Formula	Space group	Case	Method	Remark	Calculated min. direct gap [eV]	observed
demicheleite-(I) (bismuth sulfoiodide)	-	-	DFT-r2SCAN	-	2.17	smallest direct gap = 1.63 eV (room-temperature photoluminescence peak)
PbCu2O2	C2/c	at the r2SCAN geometry	DD-r2SCANH with spin-orbit coupling	-	1.65	band gap = 1.7 eV (powder, optical measurement)
WOF4 (tungsten oxytetrafluoride)	P-1	-	PBE0	it relaxed far from the starting structure	7.38	-
Tl6SI4	P4/mnc	-	HSEsol	-	1.93	band gap = 2.1 eV
TlBiS2 (thallium bismuth sulfide)	R-3m	based on the r²SCAN-rVV10 crystal structure	PBE0	-	1.40	band gap = 0.4 eV
ZnWO4 (zinc tungstate)	P2/c	-	HSE06+D3	-	4.56	-
NaH (sodium hydride)	Fm-3m	-	DFT-HSE06	-	5.80	-
ceria (CeO2)	Fm-3m	-	HSE06+D3	-	3.87	smallest direct gap = 3.27 eV (cubic fluorite, powder, UV-vis absorption)